BaGa2Sn3 (P6/mmm) | DFT (PBEsol) (remark: doubtful) | density of states within about 0.2 eV of the Fermi energy 0.459 states/eV per atom
Cr7Ir (I4/mmm) | DFT (PBEsol) (remark: doubtful) | magnetic moment 0.14 Bohr magnetons per atom
Cu4Zn2Si2Se5S3 (P1), +4.5% shear strain between [001] and [100] | DFT (PBEsol) (remark: without LO-TO splitting) | highest phonon wavenumber at q = 0 (without LO–TO splitting) 471 cm^-1
Cd2CsP2Rb (P4mm) | r2SCAN meta-GGA | orientationally averaged effective hole mass (harmonic average) 0.524 mₑ
Al3As2Sb (P3m1), biaxially strained by +2% in the (0001) plane, cell otherwise fixed | r2SCAN meta-GGA | mean nearest-neighbor separation 2.515 angstrom | smallest first-neighbour distance of antimony 2.629 angstrom | maximum distance from Sb to its first-shell neighbors 2.683 angstrom
C4NbSi2Ta (P3m1), uniaxial [11-20] strain of -2.4% | DFT (PBEsol) | density of states within about 0.2 eV of the Fermi energy 0.392 states/eV per atom | E_strained − E_unstrained 7.379 meV atom⁻¹ | applied uniaxial stress (σ > 0 for tension) -8.137 GPa
CsH2RbS2 (Pm), +0.75% equibiaxial strain in (100) | PET-OMat-S (machine-learned potential) (remark: without LO-TO splitting) | highest phonon wavenumber at q = 0 (without LO–TO splitting) 2600 cm^-1
Se5Sn4Sr (Immm) | DFT (PBEsol) | B0 53 GPa
Au2GeO3 (Cc) | r2SCAN meta-GGA | avg. 1NN shell distance (Au site) 2.248 angstrom
Cu2GaAlOSe3 (P1), on the lattice of Cu2InAlOSe3 | r²SCAN+D3(BJ)-ATM | computed Eg (direct) 0.721 eV
Mn4ZnAl (Cmmm) | r2SCAN meta-GGA | lowest optical-branch frequency at the BZ center (negative for an imaginary mode) 191.3 cm^-1
CaZnOS (P63mc), +1.5% uniaxial strain along [11-20], other dimensions held | SCAN0 | computed Eg (direct) 4.957 eV [experimental value: unstrained CaZnOS (P63mc): band gap 4.27 eV (powder, diffuse reflectance)]